DFT results

## BiScO3 in #221
MACE-MPA-0 (machine-learned potential) results
volume per atom: 13.6 Å^3/atom
experiment: BiScO3 (C2): volume 13.73 Å³/atom (diffraction)

## YLuV2O8 in #119, (001) plane strained biaxially by +3%
PBE results
volume per atom: 13.8 Å^3/atom

## CsRbSn2I6 in #123
PBE+D3(BJ) results
volume per atom: 48.3 Å^3/atom

## In4GaB3N8 in #156
PBEsol results
volume per atom: 11.2 Å^3/atom

## La3Pt3Sb4 in #220
PBEsol results
volume per atom: 24.4 Å^3/atom

## InGaAlAs3 in #156
PBE results
volume per atom: 25.5 Å^3/atom

## HfN in P63/mmc, +3.6% uniaxial strain along [0001]
MACE-MPA-0 (machine-learned potential) results
volume per atom: 11.9 Å^3/atom
experiment: unstrained HfN (Fm-3m): volume 11.53 Å³/atom (diffraction)

## TaGe2Sb in #160, (0001) plane strained biaxially by +3%
r²SCAN results
volume per atom: 21.7 Å^3/atom

## Na4Br3Cl in #221, 2 GPa
PET-OMAD-S+D3(BJ) (machine-learned potential) results
volume per atom: 22.2 Å^3/atom

## AgInSe2 in R-3m, +1.6% uniaxial strain along [1-100]
PET-OMat-S (machine-learned potential) results
volume per atom: 23.2 Å^3/atom
experiment: unstrained AgInSe2 (I-42d): volume 27.27 Å³/atom (diffraction)

## ZnTe in #160
PBEsol results
volume per atom: 27.9 Å^3/atom
experiment: ZnTe (F-43m): volume 28.08 Å³/atom (diffraction)

## Ge5SnSiC5 in Pm, +1% uniaxial strain along [010]
PBEsol results
volume per atom: 14.0 Å^3/atom

## Na3V6N11 in #100, -2% uniaxial strain parallel to [100]
PET-OMat-S (machine-learned potential) results
volume per atom: 14.2 Å^3/atom

## CdGeN2 in #156
PBEsol results
volume per atom: 13.4 Å^3/atom

## Mo3Al in Fm-3m
PBEsol results
volume per atom: 15.1 Å^3/atom

## orthorhombic SiS2, -2.25% uniaxial strain parallel to [010]
PBE+D3(BJ) results
volume per atom: 23.6 Å^3/atom
experiment: unstrained SiS2 (Ibam): volume 24.96 Å³/atom (diffraction)

## CaC2-type LaC2
WC results
volume per atom: 16.4 Å^3/atom
experiment: volume 16.95 Å³/atom (diffraction)

## Nb5Ge3 in #140, (110) plane strained biaxially by -1.5%
PBE results
volume per atom: 16.6 Å^3/atom

## MgZnTe2 in #156
LDA results
volume per atom: 30.1 Å^3/atom

## wurtzite BN, (0001) plane strained biaxially by -1.5%
PBEsol results
volume per atom: 5.7 Å^3/atom
experiment: unstrained BN (F-43m): volume 5.91 Å³/atom (diffraction)

## Cu2Sb-type Mn2Sb
PET-OMat-S (machine-learned potential) results
volume per atom: 16.8 Å^3/atom
experiment: volume 18.17 Å³/atom (diffraction)

## NbW2Mo in #10, (001) plane strained biaxially by +2%
r²SCAN results
volume per atom: 16.7 Å^3/atom

## ilmenite NaBiO3 in #148, 1.5 GPa
PBE results
volume per atom: 14.7 Å^3/atom
experiment: NaBiO3 (R-3) at ambient pressure: volume 14.31 Å³/atom (diffraction)

## NiCu in #187
PW91 results
volume per atom: 11.4 Å^3/atom